formula; symmetry; system; functional; remark; result; expt.
delafossite AgScO2; R-3m, No. 166; -; SevenNet-l3i5 (machine-learned potential); -; "second-order elastic constant C44 9.92 GPa; Poisson's ratio (Hill) 0.379"; -
hexagonal Pb3Ti5; P63/mcm, No. 193; -; SevenNet-0 (machine-learned potential); without LO-TO splitting; highest optical phonon frequency at Γ 251 cm-1; -
orthorhombic ordered YSi0.5Ge0.5; Amm2, No. 38; -; HSE12; -; computed band gap 0.00 eV; -
triclinic Cu4Pb4TeSSe4; P-1, No. 2; -; MACE-MPA-0 (machine-learned potential); -; B0 38 GPa; -
Sn2PtS3Se3; P3m1; +0.5% uniaxial strain along [1-100]; HSE06+D3; -; "computed direct gap Eg,dir 1.951 eV; strain energy per atom 0.220 meV/atom; tension-positive uniaxial stress 0.626 GPa"; -
wolframite-type gallium orthotantalate; -; -; HSE06 hybrid DFT; -; computed band gap 5.20 eV; band gap 4.61 eV (powder, diffuse reflectance)
tetragonal MnB (manganese monoboride); I41/amd, No. 141; -; AM05; -; net magnetization 0.87 μB per atom; MnB (Pnma): saturation moment per atom 0.96 μB (extrapolated to 0 K)
orthorhombic Bi2La; Cmmm, No. 65; -; GGA-PBEsol; -; volume per atom 30.9 Å^3/atom; -
orthorhombic LiAlSe2 (lithium aluminum diselenide); Aem2, No. 39; -; GGA-PBEsol; doubtful; directionally averaged hole effective mass (harmonic mean) 1.024 m₀; -
GaTi2C MAX phase; P63/mmc, No. 194; +2.4% axial strain in the [0001] direction; GGA-PBEsol; -; volume per atom 13.6 Å^3/atom; -
PbZrO3; Amm2; -; mBJ; -; CBM effective mass 0.41 m₀; -
triclinic PdS2Br6; P-1, No. 2; -; SCAN+rVV10; doubtful; directionally averaged hole effective mass (harmonic mean) 1.519 m₀; -
MnRuFeAl; F-43m; -; optPBE-vdW; not the ground state; net magnetization 0.51 μB per atom; -
cubic Zn2Pu; Fd-3m, No. 227; -; DFT-LDA; -; "near-Fermi-level density of states (DOS, window half-width ≈ 0.2 eV) 1.780 states/eV per atom; spin polarization around the Fermi energy 75.77 %; Hill-averaged shear modulus GH 33.41 GPa; VRH-averaged elastic modulus E 89.35 GPa; second-order elastic constant C11 169.1 GPa; second-order elastic constant C12 52.64 GPa"; -
orthorhombic ordered Sn0.5Ge2.5C; Pmm2, No. 25; -; vdW-DF3-opt2; -; near-Fermi-level density of states (DOS, window half-width ≈ 0.2 eV) 0.047 states/eV per atom; -
rhombohedral In2KCsF6; R3, No. 146; (10-10)-plane biaxial strain: +0.8%; GGA-PBEsol; doubtful; directionally averaged hole effective mass (harmonic mean) 1.613 m₀; -
C6HF2N3O6; C2; at 1.5 GPa; rVV10; -; CBM effective mass 4.32 m₀; -
tetragonal HfK2Br5I; I4mm, No. 107; using the Tl2HfBr5I cell parameters; TASK; -; computed band gap 3.74 eV; -
WTaPd4; P4/mmm; -; WC; -; near-Fermi-level density of states (DOS, window half-width ≈ 0.2 eV) 0.748 states/eV per atom; -
TaPtGe; P21/m; -; r2SCAN meta-GGA; -; average Ta-site bond length (12 nearest neighbors) 2.846 Å; -
tetragonal Pu5Si3; I4/mcm, No. 140; -; LDA (VWN); -; "near-Fermi-level density of states (DOS, window half-width ≈ 0.4 eV) 2.928 states/eV per atom; spin polarization around the Fermi energy 72.43 %; largest local magnetic moment (spin contribution) 4.709 μB"; -
rhombohedral MgZn2La4; R-3m, No. 166; -; GGA-PBEsol; -; volume per atom 28.0 Å^3/atom; -
rhombohedral Cu4BaP2; R-3m, No. 166; -; GGA-PBEsol; -; computed band gap 0.00 eV; -
CaIrAu; Imma; -; r2SCAN meta-GGA; -; computed band gap 0.00 eV; -
orthorhombic Co5Si6; Immm, No. 71; -; TM; -; "near-Fermi-level density of states (DOS, window half-width ≈ 0.4 eV) 0.369 states/eV per atom; spin polarization around the Fermi energy -21.17 %; largest local magnetic moment (spin contribution) 0.845 μB"; -
tetragonal Zn5Cu4; I4/mmm, No. 139; +2% equibiaxial strain in (001), other strain components zero; vdW-DF-C09; -; near-Fermi-level density of states (DOS, window half-width ≈ 0.2 eV) 0.221 states/eV per atom; -
orthorhombic ordered In0.625Ga0.375N; C222, No. 21; -; r2SCAN meta-GGA; -; volume per atom 11.5 Å^3/atom; -
cubic Cr3Ge; Pm-3n, No. 223; -; GGA-PBEsol; -; "optical reflectivity at a wavelength of 589 nm 64.66 %; refractive index at 589 nm 3.757; refractive index at 193 nm 1.959; extinction coefficient at 193 nm 2.092"; -
YSe; Pm-3m; -; r2SCAN meta-GGA; -; volume per atom 22.3 Å^3/atom; YSe (Fm-3m): volume 23.76 Å³/atom (diffraction)
monoclinic W8Ta2Nb; C2/m, No. 12; -; rev-vdW-DF2; -; computed band gap 0.00 eV; -
Sn6CSe2; C2/m; -; r2SCAN meta-GGA; -; near-Fermi-level density of states (DOS, window half-width ≈ 0.2 eV) 0.325 states/eV per atom; -
monoclinic ordered Sc0.75Al0.25N; P21/m, No. 11; -; PET-OMAD-S (machine-learned potential); -; volume per atom 10.4 Å^3/atom; -